Simulation summary

According to r2SCAN+rVV10, tetragonal Hg4CdTeS4 (space group I-4m2, #119) has a volume of 27.2 Å³ per atom. According to r2SCAN+rVV10, hexagonal Tl3BO3 (thallium(I) orthoborate) (space group P63/m, #176) has a volume of 19.3 Å³ per atom. As measured, it has a volume of 20.09 Å³/atom (diffraction). According to PBE0, Ag7CuAu8F32 (space group I422) has a volume of 15.5 Å³ per atom. According to PBEsol, monoclinic Nb5Se8 (space group C2/m, #12) has a volume of 20.1 Å³ per atom. According to r2SCAN+rVV10, rhombohedral Al4C3 (space group R-3m) has a volume of 11.4 Å³ per atom. When it is measured, the volume is 11.42 Å³/atom (diffraction). At the r2SCAN+rVV10 level, orthorhombic Li4BaMg2 (space group Cmmm, #65) shows a volume of 28.7 Å³ per atom. According to HSE06, orthorhombic GaAsO4 (gallium(III) arsenate) (space group C2221, #20) has a volume of 15.8 Å³ per atom. When GaAsO4 (P3121) is measured, the volume is 13.63 Å³/atom (293 K, diffraction). At the r2SCAN level, monoclinic IrN2 (iridium dinitride) (space group P21/c, #14) shows a volume of 9.2 Å³ per atom. According to r2SCAN+rVV10, rhombohedral Sn5SbTe4 (space group R-3m, #166) has a volume of 30.8 Å³ per atom. At the r2SCAN level, trigonal SrAl2Ge2 (space group P-3m1, #164) shows a volume of 23.1 Å³ per atom. According to r2SCAN+rVV10, BaHf(PO4)2 (space group C2/m) has a volume of 14.6 Å³ per atom. At the PBEsol level, tetragonal Hf2Si (dihafnium silicide) (space group I4/mcm, #140) shows a volume of 18.2 Å³ per atom. At the r2SCAN+rVV10 level, rhombohedral Zn2TeSe (space group R3m, #160) shows a volume of 25.2 Å³ per atom. At the r2SCAN level, Ti3WC4 (space group I4/mmm) shows a volume of 10.1 Å³ per atom. At the r2SCAN+rVV10 level, monoclinic Sc4GeTe4 (space group C2/m, #12) shows a volume of 26.5 Å³ per atom. According to r2SCAN+rVV10, rhombohedral In6Se3S2 (space group R-3m, #166) has a volume of 25.1 Å³ per atom. According to r2SCAN+rVV10, trigonal HgGeTe (space group P3m1, #156) has a volume of 27.1 Å³ per atom. According to r2SCAN, triclinic Pd13Si2 (space group P-1, #2) has a volume of 14.7 Å³ per atom. According to r2SCAN, cubic W31Sn (space group Fm-3m, #225) has a volume of 16.0 Å³ per atom. At the r2SCAN level, monoclinic Cu2Al2Te3S (space group C2, #5) shows a volume of 24.9 Å³ per atom. According to r2SCAN, tetragonal Mg2Ga5 (space group I4/mmm, #139) has a volume of 18.5 Å³ per atom. According to r2SCAN, ZrCoSi (space group Pnma) has a volume of 14.8 Å³ per atom. At the r2SCAN level, tetragonal CuMg2BS4 (space group I-4, #82) shows a volume of 18.0 Å³ per atom. At the HSE06 level, cubic In26RuN27 (space group F-43m, #216) shows a volume of 15.4 Å³ per atom. At the r2SCAN+rVV10 level, hexagonal GdInO3 (gadolinium indate) (space group P63cm, #185) shows a volume of 14.3 Å³ per atom. In experiments on it, the volume is 14.27 Å³/atom (273 K, diffraction). According to r2SCAN, D022 zirconium trialuminide (space group I4/mmm, #139) has a volume of 17.4 Å³ per atom. According to r2SCAN, hexagonal Y2MnOs3 (space group P63/mmc, #194) has a volume of 17.9 Å³ per atom. At the r2SCAN level, Y2AgTl (space group Fm-3m) shows a volume of 25.5 Å³ per atom. At the r2SCAN level, tetragonal HfCd (space group P4/nmm, #129) shows a volume of 21.3 Å³ per atom. According to r2SCAN, cubic ZrB6 (space group Pm-3m, #221) has a volume of 9.6 Å³ per atom. At the r2SCAN level, monoclinic Na2Ti4O9 (sodium tetratitanate) (space group C2/m, #12) shows a volume of 12.3 Å³ per atom. At the r2SCAN level, tetragonal ZnIn2SnP4 (space group I-4, #82) shows a volume of 24.1 Å³ per atom.